Calculated properties

Calculations on LaCu4 (I4/mmm) with GGA-PBEsol yield a volume of 16.2 Å³/atom. As measured, LaCu4 (I-4m2) has a volume of 16.92 Å³/atom (diffraction).
Calculations on orthorhombic Ga2AlP2As (Imm2) with r²SCAN yield a volume of 21.1 Å³/atom.
Calculations on HgSnSe (Cmme) with SCAN+rVV10 yield a volume of 26.7 Å³/atom.
Calculations on AlN (Fm-3m) (-0.5% biaxial strain in the (001) plane) with WC yield a volume of 8.3 Å³/atom. In experiments on unstrained AlN (P63mc), the volume is 10.43 Å³/atom (diffraction).
Calculations on MgSe (P4/nmm) with HSE06+D3 yield a volume of 23.6 Å³/atom.
Calculations on orthorhombic Sc2AlN3 (Immm) (-1.5% uniaxial strain along [001]) with r²SCAN yield a volume of 10.4 Å³/atom.
Calculations on monoclinic RbNaMgO2 (C2/c) (at 20 GPa) with LDA yield a volume of 12.4 Å³/atom.
Calculations on trigonal MgIr2Sn2 (P-3m1) with GGA-PBEsol yield a volume of 18.6 Å³/atom.
Calculations on orthorhombic MoAlSi (Fdd2) with HSE12s+SOC yield a volume of 14.0 Å³/atom.
Calculations on trigonal RbSnAs (P3m1) with HSE yield a volume of 33.9 Å³/atom.
With LDA, we obtain for orthorhombic In3Al2P3As2 (Imm2) a volume of 23.8 Å³/atom.
Calculations on Rb4Li2BiSb (Amm2) with rev-vdW-DF2 yield a volume of 41.2 Å³/atom.
With r²SCAN, we obtain for chalcostibite CuSbS2 (Pnma) (+1.5% uniaxial strain along [100]) a volume of 21.2 Å³/atom. In the lab, unstrained CuSbS2 (Pnma) shows a volume of 20.69 Å³/atom (diffraction).
With LAK, we obtain for rhombohedral Hf2NiAl3 (R-3m) a volume of 16.4 Å³/atom.
With GGA-PBEsol, we obtain for rhombohedral ordered Cd0.6Hg0.4S (R3m) a volume of 25.0 Å³/atom.
Calculations on monoclinic NbZnI4 (C2/m) with BEEF-vdW yield a volume of 35.8 Å³/atom.
Calculations on orthorhombic ScCoIr2B2 (Cccm) (-2% biaxial strain in the (010) plane) with GAM yield a volume of 11.6 Å³/atom.
With MACE-MPA-0+D3(BJ) (machine-learned potential), we obtain for orthorhombic Be2Cd3STe4 (Imm2) (at 6 GPa) a volume of 24.4 Å³/atom.
Calculations on cubic Ta2CrRu (Fm-3m) with rMS-RPBEl yield a volume of 15.1 Å³/atom.
With r²SCAN, we obtain for trigonal CsZnBiF6 (P312) (-0.5% biaxial strain in the (10-10) plane) a volume of 20.9 Å³/atom.
With GGA-PBEsol, we obtain for orthorhombic LaYCo (Immm) (at 6 GPa) a volume of 22.2 Å³/atom.
With PET-OMAD-S (machine-learned potential), we obtain for In4Ga3Sb3As4 (R3m) a volume of 28.4 Å³/atom.
With HSE, we obtain for orthorhombic RuGa2 (Fddd) a volume of 13.9 Å³/atom.
With AM05, we obtain for monoclinic NiCuAg3 (Cm) a volume of 14.3 Å³/atom.